compound; space group; system; observed; theory; remark; result
L10 PdZn; -; +1.6% uniaxial deformation along [001]; unstrained PdZn (P4/mmm): volume = 14.06 Å³/atom (diffraction); DFT (PBEsol); -; volume per atom 14 A^3/atom
ScSbSe₂Te; -; two-dimensional structure, biaxial strain ε_∥ = +2%; -; DFT (PBE); -; "total energy per atom referenced to zero strain 5.699 meV per atom; avg. in-plane σ_2D (tension > 0) 1.646 N/m"
Hf3N2O3; Cmcm; -0.75% uniaxial strain along [100]; -; vdW-DF-cx; -; effective mass of electrons 0.86 m_e
TaMoSe4; P-6m2; -; -; DFT-LDA; doubtful: it includes the strain energy of another functional's geometry; heat of formation -0.8 eV atom⁻¹
YHf2Ta; Pmm2; -; -; PET-OMat-S (machine-learned potential); -; volume per atom 23 A^3/atom
GeSiN₂O; Cc, no. 9; -; -; DFT-LDA; doubtful: it includes the strain energy of another functional's geometry; heat of formation -1.4 eV atom⁻¹
Pt₃RuGeSi₃; Pm, no. 6; at 16 gigapascals; -; optB88-vdW; -; volume per atom 14 A^3/atom
PbSi2N4; I-42d; -; -; GFN1-xTB (tight binding); -; "elastic stiffness constant C33 196.4 GPa; elastic stiffness constant C44 79.53 GPa; Poisson's ratio (Hill) 0.294; polycrystalline longitudinal sound velocity 6.053 km/s; polycrystalline shear wave velocity 3.270 km/s; elastic Debye temperature θ_D 467.8 K"
Cd4Te3Se; P-43m; -1.5% biaxial strain in the (111) plane; -; HSE06@PBE; -; calculated minimum direct energy gap 1.395 eV
HfNb₃S₈; Cmmm, no. 65; -; -; DFT (PBEsol); -; heat of formation -1.1 eV atom⁻¹
TlIn₃P₄; P3m1, no. 156; -; -; SevenNet-0 (machine-learned potential); -; minimum optical phonon frequency ω_min at the Γ point (imaginary modes negative) 35.90 1/cm
Al2PSb; R3m; at 8 GPa; -; HSE06 hybrid DFT; -; calculated minimum direct energy gap 1.362 eV
WMo7N8; Cm; at 9 GPa; -; revPBE; -; volume per atom 10 A^3/atom
Ti₂NbN₃; P3̄m1, no. 164; -; -; DFT (PBE); -; "length of lattice vector a 3.034 angstrom; c 7.524 angstrom; D_calc 6.386 g cm⁻³; mean nearest-neighbour distance 2.137 angstrom"
Si₃C₅; P4̄3m, no. 215; -2.25% equibiaxial strain in (001), other strain components zero; -; GFN1-xTB (tight binding); without LO-TO splitting; highest-frequency Γ mode without LO–TO splitting 881 1/cm
Li₂Cd₂NAs; R3m, no. 160; at 5 gigapascals; -; PET-OMat-S (machine-learned potential); -; volume per atom 16 A^3/atom
Li2SrGa2; I4/mmm; +3% biaxial strain in the (001) plane; -; DFT (PBEsol); -; volume per atom 22 A^3/atom
Ti₄CoAl₇; Imm2, no. 44; -; -; SevenNet-l3i5 (machine-learned potential); -; K_0 121 GPa
Cu₂InGaO₄; P3̄m1, no. 164; at 12 gigapascals; -; PW91; doubtful; hole eff. mass (directional harmonic avg.) 2.945 m_e
HfS₂; -; two-dimensional structure; -; PET-MAD-S 1.6 (machine-learned potential); -; average in-plane Young's modulus Y_2D 71.78 N/m
Zn₃Bi₂S₂Cl₈; C2/m, no. 12; -1.5% equibiaxial strain in (001), other strain components zero; -; MACE-MPA-0+D3(BJ) (machine-learned potential); -; "total energy per atom referenced to zero strain 3.056 meV per atom; average in-plane stress (tensile positive) -1.432 GPa"
CuSrH₃; Pm3̄m, no. 221; -; -; DFT (PBEsol); -; "density of states within about 0.2 eV of the Fermi energy 0.051 states/eV per atom; Hill-averaged shear modulus G_H 46.78 GPa; modulus of elasticity (Hill average) 116.4 GPa; elastic stiffness constant C11 123.7 GPa; elastic stiffness constant C12 51.60 GPa; elastic stiffness constant C44 55.68 GPa"
MoSe₂; -; two-dimensional structure; -; WC; -; conduction band minimum below the vacuum level 3.8 eV
ZrSi₅N₈; I4̄, no. 82; -; -; PET-MAD-S 1.6 (machine-learned potential); -; minimum optical phonon frequency ω_min at the Γ point (imaginary modes negative) 91.12 1/cm
Fe₆Co; C2/m, no. 12; -0.5% uniaxial deformation along [001]; -; PET-OMat-S (machine-learned potential); -; volume per atom 11 A^3/atom
CdSc₂S₄; I4̄, no. 82; -; CdSc2S4 (spinel, Fd-3m): band gap = 2.3 eV; HSE03; -; calculated band gap 3.2 eV
cubic SrHfO3; Pm-3m; -; -; rSCAN; doubtful; hole eff. mass (directional harmonic avg.) 1.242 m_e
Ba₂ZrTiO₆; P4/mmm, no. 123; at 16 gigapascals; -; PBE+U; -; volume per atom 13 A^3/atom
HfZr2TaN4; P4mm; -; -; MACE-MPA-0 (machine-learned potential); -; volume per atom 12 A^3/atom
half-Heusler LiMgP; F4̄3m, no. 216; +0.5% uniaxial deformation along [110]; -; DFT (PBEsol); -; "total energy per atom referenced to zero strain 0.121 meV per atom; uniaxial stress (+ tensile, − compressive) 0.514 GPa"
NbCrN₂; Pmm2, no. 25; under uniaxial strain of +2.4% in the [001] direction, other dimensions fixed; -; DFT (PBE); -; "density of states within about 0.2 eV of the Fermi energy 0.506 states/eV per atom; average Fermi velocity 2.433 10⁵ m/s; total energy per atom referenced to zero strain 10.28 meV per atom; uniaxial stress (+ tensile, − compressive) 13.67 GPa"
NaLi2F3; Immm; at 1.5 GPa; -; PBE+D3(BJ); -; calculated band gap 7.8 eV